Calculated properties

* cubic SrTiO3, +2.4% uniaxial strain along [111], other dimensions held: PBEsol avg. NN distance rNN 2.122 Å, d_min(Ti–first shell) 1.964 Å, largest Ti–ligand distance in the first coordination shell 1.964 Å
* zincblende MgS: HSE06 calculated band gap 4.51 eV
* TiNbO4 (Cmmm), -1.5% uniaxial strain along [100]: PBEsol density of states N(E) averaged over approximately EF ± 0.2 eV 0.578 states/eV per atom, strain energy 3.702 meV per atom, axial stress under uniaxial loading (tensile positive) -7.084 GPa
* rhombohedral Au4GaAl7 (R3m, No. 160): r2SCAN density of states N(E) averaged over approximately EF ± 0.4 eV 0.281 states/eV per atom
* trigonal WReS3Se (P3m1, No. 156): r2SCAN density of states N(E) averaged over approximately EF ± 0.2 eV 0.344 states/eV per atom, spin polarisation of the electronic states near the Fermi level 67.91 %, largest local spin magnetic moment μ_spin 0.759 μB
* T′-Nd2CuO4 (I4/mmm): PBE E_f -2.57 eV/atom
* orthorhombic In3AsSb2 (Imm2, No. 44), +0.75% biaxial strain in the (001) plane: PET-OMAD-S (machine-learned potential) strain energy 0.650 meV per atom, average in-plane stress (tensile positive) 0.429 GPa
* trigonal AuGaS2 (P-3m1, No. 164): PBEsol atomic volume 17.5 Å³/atom
* tetragonal Ag2PdH4 (I4/mmm, No. 139): PBE (remark: doubtful: the cell is unstable against strain in DFT) C11 113.0 GPa, C12 22.53 GPa, C13 39.42 GPa, C33 115.0 GPa, C44 -24.57 GPa
* L12 ScPd3: LDA density of states N(E) averaged over approximately EF ± 0.2 eV 0.662 states/eV per atom, ⟨vF⟩ 3.617 10⁵ m/s
* rhombohedral InB3N4 (R3m, No. 160), at 3 GPa: GFN1-xTB (tight binding) (remark: doubtful: it relaxed to a cell whose proportions differ from the given one's by over 8%) density of states N(E) averaged over approximately EF ± 0.2 eV 0.766 states/eV per atom
* hexagonal Pt2Sn3 (P6_3/mmc, No. 194): PBEsol C33 207.7 GPa, C44 27.46 GPa, Poisson's ratio νH in the Hill approximation 0.374, longitudinal sound velocity vl (polycrystalline) 3.752 km s⁻¹, polycrystalline transverse sound velocity 1.682 km s⁻¹, Debye temperature from elastic wave velocities 203.6 K
* tetragonal In2AlSbAs2 (I-4m2, No. 119): LDA C44 35.28 GPa, Poisson's ratio νH in the Hill approximation 0.288, empirically estimated Vickers hardness 4.228 GPa, longitudinal sound velocity vl (polycrystalline) 4.212 km s⁻¹, polycrystalline transverse sound velocity 2.297 km s⁻¹, Debye temperature from elastic wave velocities 252.6 K
* orthorhombic HfTi3O8 (Cmmm, No. 65), +1.5% biaxial strain in the (100) plane: GFN1-xTB (tight binding) atomic volume 9.9 Å³/atom
* monoclinic HfZr3O8 (Cm, No. 8): PBEsol average electron effective mass 2.38 m_e
* rhombohedral Ga4C (R-3m, No. 166), -1% biaxial strain in the (0001) plane: PBEsol calculated band gap 0.00 eV
* tetragonal Li2MgTa2O7 (I4/mmm, No. 139): HSE06@PBE calculated direct gap Eg,dir 4.623 eV
* trigonal Hg2SSe (P3m1, No. 156), +1% uniaxial strain along [0001]: PET-OMat-S (machine-learned potential) (remark: without LO-TO splitting) highest phonon wavenumber at q = 0 (without LO–TO splitting) 221 1/cm
* trigonal InGaN2 (P3m1, No. 156): PBE0 calculated band gap 2.11 eV; vs observed: In0.5Ga0.5N (alloy, wurtzite, P63mc): band gap = 1.75 eV (film, 295 K, optical absorption)
* cubic perovskite BaRuO3 (Pm-3m), +1% uniaxial strain along [111]: SevenNet-0 (machine-learned potential) atomic volume 13.5 Å³/atom; vs observed: unstrained BaRuO3 (R-3m): volume = 13.78 Å³/atom (diffraction)
* PtGe2Se3 (Immm): LDA density of states N(E) averaged over approximately EF ± 0.2 eV 0.365 states/eV per atom
* monoclinic TiO, -1% biaxial strain in the (001) plane: PBE strain energy 2.827 meV per atom, average in-plane stress (tensile positive) -4.221 GPa
* tetragonal TiTaNbC3 (I4mm, No. 107), +1% uniaxial strain along [110], other dimensions held: PBE density of states N(E) averaged over approximately EF ± 0.2 eV 0.336 states/eV per atom, strain energy 2.041 meV per atom, axial stress under uniaxial loading (tensile positive) 6.157 GPa
* orthorhombic NbCr2Si6 (C222, No. 21): rev-vdW-DF2 (remark: doubtful: it includes the strain energy of another functional's geometry) E_f -0.33 eV/atom
* tetragonal TaNbSe8 (P422, No. 89), -2.25% biaxial strain in the (001) plane: PET-OMAD-S (machine-learned potential) atomic volume 21.1 Å³/atom
* alumotantite (AlTaO4), +2% uniaxial strain along [010], other dimensions held: PET-OMat-S (machine-learned potential) strain energy 4.905 meV per atom, axial stress under uniaxial loading (tensile positive) 7.491 GPa
* orthorhombic In3GaTe3Se (Immm, No. 71), +0.8% uniaxial strain along [100]: PBEsol (remark: doubtful) strain energy 0.497 meV per atom
* trigonal TiSeS (P-3m1, No. 164): LDA density of states N(E) averaged over approximately EF ± 0.2 eV 0.288 states/eV per atom
* orthorhombic Ge3Si5 (Amm2, No. 38), +1% biaxial strain in the (100) plane: SevenNet-0 (machine-learned potential) atomic volume 21.7 Å³/atom
* SnSi5Ge6 (P3m1), -3% biaxial strain in the (0001) plane: PBE0 calculated band gap 0.00 eV
* tetragonal PbSi2N4 (I-42d, No. 122): GFN1-xTB (tight binding) (remark: doubtful) hole conductivity effective mass (directional harmonic mean) 1.888 m_e
* tetragonal ZrSi5N8 (I-4, No. 82): HSE06@PBE calculated direct gap Eg,dir 4.782 eV